{"compound": "rhombohedral ordered W0.5Mo0.5O3", "space_group": "R3m", "system": "+1% [0001] uniaxial strain", "method": "MS2", "computed bandgap energy [eV]": 2.40}
{"compound": "hexagonal ordered MoGe0.25Sn0.75", "space_group": "P-6m2", "method": "MACE-MPA-0 (machine-learned potential)", "remark": "doubtful: it relaxed to a cell whose proportions differ from the given one's by over 8%; without LO-TO splitting", "ω_max(Γ) [cm⁻¹]": 178}
{"compound": "Zn2SnGeN4", "space_group": "I-4", "method": "PET-OMat-S+D3(BJ) (machine-learned potential)", "formation enthalpy [eV/atom]": -0.21}
{"compound": "CuInSSe", "space_group": "I212121", "system": "-2.25% uniaxial strain along [001], other dimensions held", "method": "r2SCAN", "strain energy Es [meV per atom]": 3.207, "axial stress under uniaxial loading (tensile positive) [GPa]": -2.032}
{"compound": "tetragonal AgCd2InO4", "space_group": "I-42m", "method": "r2SCAN", "volume [Å3/atom]": 16.3}
{"compound": "monoclinic AsSb3Se4Te2", "space_group": "Pm", "method": "vdW-DF3-opt1", "formation enthalpy [eV/atom]": -0.14}
{"compound": "trigonal BaRaPd2O6", "space_group": "P3m1", "method": "r2SCAN+D3(BJ)", "volume [Å3/atom]": 15.2}
{"compound": "Heusler NbRu2Al", "method": "LDA", "volume [Å3/atom]": 14.1, "experiment": "volume = 14.43 Å³/atom (diffraction)"}
{"compound": "tetragonal ZrMoN", "space_group": "P4/nmm", "system": "at 12 GPa", "method": "r2SCAN", "a [Å]": 3.171, "unit-cell parameter c [Å]": 7.693, "density ρ [g cm⁻³]": 8.637, "average nearest-neighbor distance [Å]": 2.190, "smallest first-neighbour distance of nitrogen [Å]": 2.165, "longest N bond length in the first coordination shell [Å]": 2.249}
{"compound": "PbSnSSe", "space_group": "P2/m", "system": "-1.5% uniaxial strain along [100], other dimensions held", "method": "r2SCAN", "remark": "without LO-TO splitting", "ω_max(Γ) [cm⁻¹]": 206}
{"compound": "rhombohedral AgYSSe", "space_group": "R3m", "system": "lattice fixed to that of NaYSSe", "method": "HISS", "computed direct band gap [eV]": 3.764}
{"compound": "SrZrCu2", "space_group": "P4/mmm", "method": "HSE06", "formation enthalpy [eV/atom]": 0.05}
{"compound": "trigonal PbHgSe2", "space_group": "P3m1", "method": "PBEsol", "remark": "doubtful: the gap is so narrow that the bands may be inverted", "effective mass of electrons [m0]": 0.09}
{"compound": "inverse Heusler Fe2CoGe", "method": "PBEsol", "remark": "without LO-TO splitting", "ω_max(Γ) [cm⁻¹]": 266}
{"compound": "rhombohedral AuSn2", "space_group": "R-3m", "system": "+1.5% shear, axes [11-20] and [0001]", "method": "SOGGA", "average DOS within approximately ±0.2 eV of the Fermi level [states/eV per atom]": 0.492, "average Fermi velocity [10⁵ m/s]": 9.598, "strain energy Es [meV per atom]": 0.294, "shear component of the stress tensor [GPa]": 0.202}
{"compound": "triclinic ordered SnS1.5Se0.5", "space_group": "P-1", "method": "CHGNet 0.3.0+D3(BJ) (machine-learned potential)", "lowest zone-centre optic mode frequency (negative when imaginary) [cm⁻¹]": 46.96}